Calculated properties

DFT-r2SCAN run on PdAg15 (No. 187), neutral V_Ag center (site 1 of 5), 32-atom host supercell, Ag-rich regime (remark: doubtful) finished: formation energy = 0.72 eV
OFR2 run on Mo6NiRh (No. 200) finished: volume = 14.6 Å³/atom
EAM (force field) run on Pt3Cu4Al (No. 160), (11-20)-oriented surface, film thickness 5.4 Å finished: surface energy = 1.91 J/m2
DFT-PBEsol run on AgTeCl5F (No. 107) (remark: doubtful: the cell and its end members may not have kept one structure) finished: energy of mixing from AgTeF6 and AgTeCl6 in the Fm-3m structure = 7.285 meV/atom
DFT-HSE06 run on MgMoIr2 (No. 123), Ru_Ir center, 1 of 16 replaced finished: density of states within about 0.4 eV of the Fermi level = 0.447 states/eV per atom
r2SCAN+rVV10 run on Co6Mg3AlSi2 (Immm) finished: formation energy = -0.19 eV/atom
DFT-HSE06 run on Y2HfP3 (P-3m1), neutral Y vacancy, 24-atom cell, from the pure elements (remark: doubtful: it includes the strain energy of another functional's geometry) finished: formation energy = 5.49 eV
DFT-HSE06 run on Mg14ZnSi (P-6m2), neutral Mg vacancy (next to 10 Mg, 1 Si and 1 Zn), 32-atom cell, from the pure elements (remark: doubtful: it includes the strain energy of another functional's geometry) finished: formation energy = 0.64 eV
DFT (LDA) run on Co2Os2Ga (No. 8) (remark: doubtful: it includes the strain energy of another functional's geometry) finished: energy of mixing from Os4Ga and Co4Ga in the I4/m structure = -32.33 meV/atom
OFR2 run on ordered CaAuAs0.5Sb0.5 (No. 156) (remark: doubtful: it includes the strain energy of another functional's geometry) finished: formation energy = -0.86 eV/atom
DFT-r2SCAN run on ordered NiGa0.8Al0.2 (No. 123) finished: volume = 11.9 Å³/atom
DFT-HSE06 run on Mg2Cd4Se3Te3 (No. 8) finished: theoretical widest gap near the Fermi level = 1.492 eV, theoretical gap between filled and empty levels = 1.492 eV
DFT-r2SCAN run on LiAuP2 (No. 9), Zn_Au center, 1 of 10 replaced finished: substitution energy = 0.84 eV
DFT-r2SCAN run on BaInTeO6 (P312) finished: theoretical band gap = 0.00 eV
HISS run on Ni6ZnAl8 (No. 148), Cd_Al center (11-fold site), 1 of 16 replaced finished: density of states within about 0.4 eV of the Fermi level = 0.244 states/eV per atom
PET-OMAD-S (machine-learned potential) run on Ti7Sn4 (No. 166), (10-11)-oriented surface, film thickness 14.3 Å finished: surface energy = 1.70 J/m2
DFT-r2SCAN run on CoRh3Cu4Al8 (No. 44) finished: theoretical band gap = 0.00 eV
PBEsol+SOC run on Ni3Fe (No. 123) finished: net magnetic moment = 1.10 μB/atom; vs measured: Fe0.25Ni0.75 (Pm-3m): saturation moment per atom = 1.22 μB (single crystal, 300 K, atomically ordered, volume magnetization)
optB88-vdW run on Ba3Sr2Pd (Immm) finished: formation energy = -0.22 eV/atom
DFT-r2SCAN run on MgO8Cl2 (No. 14), S_O center (site 4 of 4), 1 of 32 replaced finished: substitution energy = 2.83 eV
DFT-r2SCAN run on SrFeO6I (No. 149), (11-20)-oriented surface, film thickness 7.8 Å (remark: not the ground state) finished: electron affinity = 5.79 eV
optB86b-vdW run on Sr2GeO4 (No. 139), neutral V_O center (next to 2 Ge), 35-atom supercell, referenced to the pure elements (remark: doubtful: it includes the strain energy of another functional's geometry) finished: formation energy = 4.81 eV
LDA (VWN) run on Mg2ZrRh (No. 216), Sn_Mg center (next to 4 Mg and 4 Zr), 1 of 16 replaced finished: density of states within about 0.4 eV of the Fermi level = 0.764 states/eV per atom
DFT-HSE06 run on Mg5Y6Bi (No. 71), neutral Bi_Mg center (site 1 of 3), 24-atom supercell, referenced to the pure elements (remark: doubtful: it includes the strain energy of another functional's geometry) finished: formation energy = -1.47 eV
DFT-PBEsol run on Sr5Ag3 (Fmmm), Ba substituting for Sr (4-fold site), 1 in 20 finished: density of states within about 0.4 eV of the Fermi level = 0.714 states/eV per atom
DFT-PBEsol run on Mg2BN2Br, (010) film, about 10 Å thick, with Al for the outermost B finished: mean distance to the nearest neighbour = 1.831 Å, height between the outermost atoms = 8.646 Å, distance from a replaced site to the nearest atom of the rest of the film = 1.716 Å
DFT-HSE06 run on AuCuSn3 (No. 2), neutral V_Sn center (5-fold site), 30-atom simulation cell finished: density of states within about 0.4 eV of the Fermi level = 0.358 states/eV per atom
DFT-PBEsol run on HfRhNiSn (No. 216), (110)-oriented surface, film thickness 6.7 Å finished: density of states within about 0.2 eV of the Fermi level = 0.657 states/eV per atom
DFT-r2SCAN run on CaPdNi2 (No. 166), neutral V_Ni center, 36-atom simulation cell finished: mean outward shift of the defect site's first shell of neighbours = 0.046 Å, largest shift of a host atom = 0.178 Å
rev-vdW-DF2 run on ZrSnS2Se2 (C2/m) (remark: doubtful: it relaxed to a cell whose proportions differ from the given one's by over 8%) finished: density of states within about 0.4 eV of the Fermi level = 0.316 states/eV per atom
DFT-PBEsol run on UCoGe (No. 62) finished: lattice constant a = 6.708 Å, lattice constant b = 4.352 Å, lattice constant c = 6.676 Å, density = 12.60 g/cm³, mean distance to the nearest neighbour = 2.410 Å, shortest distance between two atoms = 2.407 Å; vs measured: a = 6.845, b = 4.206, c = 7.222 Å (orthorhombic TiNiSi type, 300 K, Pnma setting, powder X-ray diffraction, on the paper's own axes)
DFT-HSE06 run on ordered Mg0.5Zn0.5Se (No. 122), (110)-oriented surface, film thickness 4.1 Å finished: mean distance to the nearest neighbour = 2.411 Å, distance between the film's outermost nuclei = 2.537 Å, shortest distance between two atoms = 2.382 Å